Computed values

SnGe4Pb (space group C2); PBEsol; density: 7.265 g/cm³; mean distance to the nearest neighbour: 2.613 Å; lattice constant a: 9.135 Å; lattice constant b: 9.127 Å; lattice constant c: 6.760 Å; β of the conventional cell: 90.26 °
GaB3N3P (space group P3m1); PBE+D3(BJ); density: 3.376 g/cm³; mean distance to the nearest neighbour: 1.695 Å; lattice constant a: 2.831 Å; lattice constant c: 12.41 Å; mean distance from the Ga site to its 3 nearest neighbours: 1.775 Å
Cs2NaGaCl6 (space group P4/mmm); PBEsol; density: 3.456 g/cm³; mean distance to the nearest neighbour: 2.644 Å; lattice constant a: 5.151 Å; lattice constant c: 10.35 Å; mean distance from the Na site to its 4 nearest neighbours: 2.575 Å
Au3Ag2 (space group P-3m1); PBEsol; density: 14.01 g/cm³; mean distance to the nearest neighbour: 2.702 Å; lattice constant a: 4.481 Å; lattice constant c: 5.499 Å; mean distance from the Ag site to its 11 nearest neighbours: 2.978 Å
AlPO4 (space group I-42m); r²SCAN+D3(BJ); density: 2.882 g/cm³; mean distance to the nearest neighbour: 1.593 Å; lattice constant a: 5.399 Å; lattice constant c: 4.821 Å; mean distance from the O site to its 2 nearest neighbours: 1.683 Å [experimental value: AlPO4 (berlinite (α-quartz type), P3121): density 2.618 g/cm³ (298 K, X-ray diffraction)]
YAl3O6 (space group C2/m); PBE; density: 3.771 g/cm³; mean distance to the nearest neighbour: 1.847 Å; lattice constant a: 10.80 Å; lattice constant b: 3.289 Å; lattice constant c: 6.938 Å; β of the conventional cell: 108.1 °
TlZnLaMoO6 (space group F-43m); PBE; density: 7.671 g/cm³; mean distance to the nearest neighbour: 2.126 Å; lattice constant a: 8.042 Å; mean distance from the Zn site to its 6 nearest neighbours: 2.095 Å
MoReS4 (space group P-6m2); PBE+D3(BJ); density: 6.682 g/cm³; mean distance to the nearest neighbour: 2.399 Å; lattice constant a: 3.140 Å; lattice constant c: 11.95 Å; mean distance from the Mo site to its 6 nearest neighbours: 2.399 Å
CdS (space group P63mc); PBE; density: 4.609 g/cm³; mean distance to the nearest neighbour: 2.566 Å; lattice constant a: 4.192 Å; lattice constant c: 34.20 Å; mean distance from the Cd site to its 4 nearest neighbours: 2.566 Å [experimental value: CdS (greenockite, P63mc): density 4.8 g/cm³ (specific gravity of mineral)]
CdMg2Bi2 (space group P-3m1); PBEsol; density: 6.822 g/cm³; mean distance to the nearest neighbour: 2.982 Å; lattice constant a: 4.681 Å; lattice constant c: 7.428 Å; mean distance from the Cd site to its 6 nearest neighbours: 3.156 Å
HfTiBr8 (space group P2); PBE+D3(BJ); density: 4.673 g/cm³; mean distance to the nearest neighbour: 2.483 Å; lattice constant a: 6.397 Å; lattice constant b: 7.695 Å; lattice constant c: 6.567 Å; β of the conventional cell: 107.9 °
hexagonal YPO4 (space group P6222); PBEsol; density: 3.617 g/cm³; mean distance to the nearest neighbour: 1.667 Å; lattice constant a: 6.855 Å; lattice constant c: 6.224 Å; mean distance from the Y site to its 8 nearest neighbours: 2.382 Å [experimental value: YPO4 (xenotime (zircon type), I41/amd): density 4.307 g/cm³ (299 K, X-ray density, X-ray diffraction)]
ZrS2 (space group P21/c); PBE+D3(BJ); density: 4.360 g/cm³; mean distance to the nearest neighbour: 2.538 Å; lattice constant a: 6.012 Å; lattice constant b: 6.402 Å; lattice constant c: 6.220 Å; β of the conventional cell: 98.70 ° [experimental value: ZrS2 (hexagonal, P-3m1): density 3.82 g/cm³ (298 K)]
Ga2AlP3 (space group P63mc); PBEsol; density: 3.549 g/cm³; mean distance to the nearest neighbour: 2.357 Å; lattice constant a: 3.842 Å; lattice constant c: 18.98 Å; mean distance from the P site to its 4 nearest neighbours: 2.360 Å
Fe6GaBi (space group P-6m2), antiferromagnetic order between adjacent (0001) planes; PBE; density: 9.435 g/cm³; mean distance to the nearest neighbour: 2.530 Å
SrCaTi2O6 (space group Imm2); PBEsol; density: 4.622 g/cm³; mean distance to the nearest neighbour: 2.025 Å; lattice constant a: 5.457 Å; lattice constant b: 7.672 Å; lattice constant c: 5.482 Å; mean distance from the Ca site to its 12 nearest neighbours: 2.734 Å
Pt2CoNiSi4 (space group Pm); PBEsol; density: 9.727 g/cm³; mean distance to the nearest neighbour: 2.315 Å; lattice constant a: 5.264 Å; lattice constant b: 3.454 Å; lattice constant c: 5.823 Å; β of the conventional cell: 90.52 °
rock-salt NaH; PBEsol; density: 1.449 g/cm³; mean distance to the nearest neighbour: 2.396 Å; lattice constant a: 4.792 Å; mean distance from the Na site to its 6 nearest neighbours: 2.396 Å [experimental value: density 1.396 g/cm³ (rock-salt), a = 4.879 Å (fcc)]
RuNi3GeSi3 (space group R3); PBEsol; density: 7.619 g/cm³; mean distance to the nearest neighbour: 2.378 Å; lattice constant a: 6.384 Å; lattice constant c: 8.039 Å; mean distance from the Ni site to its 13 nearest neighbours: 2.603 Å
quartz-type AlAsO4; PBE; density: 3.149 g/cm³; mean distance to the nearest neighbour: 1.715 Å; lattice constant a: 5.141 Å; lattice constant c: 11.47 Å; mean distance from the As site to its 4 nearest neighbours: 1.706 Å [experimental value: density 3.25 g/cm³, a = 5.028, c = 11.228 Å (diffraction)]
RbAlSiO4 (space group P63); PBE; density: 3.094 g/cm³; mean distance to the nearest neighbour: 1.861 Å; lattice constant a: 5.338 Å; lattice constant c: 8.896 Å; mean distance from the Rb site to its 9 nearest neighbours: 3.106 Å [experimental value: RbAlSiO4 (Pna21): density 3.14 g/cm³]
WNbP2Cl2 (space group P-6m2); rev-vdW-DF2; density: 6.351 g/cm³; mean distance to the nearest neighbour: 2.565 Å; lattice constant a: 3.018 Å; lattice constant c: 13.57 Å; mean distance from the Nb site to its 6 nearest neighbours: 2.593 Å
A15 V3Ge, under biaxial strain of -1.5% in the (001) plane; r2SCAN; density: 7.144 g/cm³; mean distance to the nearest neighbour: 2.399 Å; shortest distance from Ge to its first shell of neighbours: 2.621 Å; longest distance from Ge to its first shell of neighbours: 2.662 Å; strain normal to the (001) plane: 1.458 %
Mg3Si2GeP6 (space group P31m); r2SCAN; density: 2.477 g/cm³; mean distance to the nearest neighbour: 2.283 Å; lattice constant a: 6.736 Å; lattice constant c: 6.611 Å; mean distance from the P site to its first shell of neighbours: 2.418 Å